Formula, Space group, System, Functional, Remark, Result, measured
rhombohedral boron nitride, -, "freestanding sheet, 2 layers", vdW-DF-cx, doubtful, electron affinity 1.6 eV, "BN (cubic, F-43m): electron affinity -0.3 eV"
B4N3P, "Cm, monoclinic", -, HSE06@PBE, -, calculated band gap 1.8 eV, -
(110)-oriented L10 PdPt surface, "P4/mmm, tetragonal", 13.6 Å film, DFT-PBEsol, -, density of states within about 0.2 eV of the Fermi level 1.804 states/eV per atom, -
Rb2NiTe2, Immm, "(010) surface, 12.3 Å film", DFT-PBE, -, work function 3.6 eV, -
(110)-oriented zinc-blende Si0.5Ge0.5 surface, -, "3.9 Å film, hydrogen-capped", HSE06@PBE, -, electron affinity 2.5 eV, -
ordered Ge1.5Si1.5N4, "Imm2, orthorhombic", "Al substituting for Ge (Al(Ge)) (4-fold site), 1 in 6", DFT (LDA), -, substitution energy -0.7 eV, -
Cd4ZnS3Se2, Imm2, "(100) surface, 8.2 Å film", Stillinger-Weber (force field), -, surface energy 0.9 J/m2, -
(110)-oriented θ-alumina surface, -, 11.4 Å film, DFT-PBEsol, -, electron affinity 3.4 eV, Al2O3 (phase not stated): electron affinity 1.92 eV
(100)-oriented In3AsSb2 surface, "I-4m2, tetragonal", 9.0 Å film, DFT (r2SCAN), -, calculated smallest direct gap 0.871 eV, -
GaTe, R3m, "sheet, 1 layer", HSE06@PBE, -, calculated band gap 2.1 eV, "GaTe (C2/m): band gap 1.67 eV (nanostructure, 4 layers, room-temperature photoluminescence peak)"
AlHfZrNbO8, I-4, -, DFT (r2SCAN), -, volume 11 Å³/atom, -
ordered HgSe0.5Te0.5, "R3m, rhombohedral", "Ag substituting for Hg (Ag(Hg)) (next to 3 Se and 1 Te), 1 in 14", DFT-PBE, -, calculated gap between filled and empty levels 0.000 eV, -
(010)-oriented ordered NiGe0.5Si0.5 surface, "Pmc2_1, orthorhombic", 16.9 Å film, DFT-PBEsol, -, work function 4.5 eV, -
NbTaSc2O8, "C222, orthorhombic", -, MS2, doubtful: it includes the strain energy of another functional's geometry, energy of mixing from ScTaO4 and ScNbO4 in the I-4m2 structure 0.324 meV/atom, -
Na2AgIn3S6, C2/m, -, DFT (LDA), doubtful, electron effective mass 0.40 m_e, -
ordered Al1.5Ga0.5O3, "Pm, monoclinic", -, DFT-PBEsol, -, highest zone-centre vibration of the computed cell 809.2 cm⁻¹; energy of mixing from Al2O3 and Ga2O3 in the R3m structure -19.84 meV/atom, -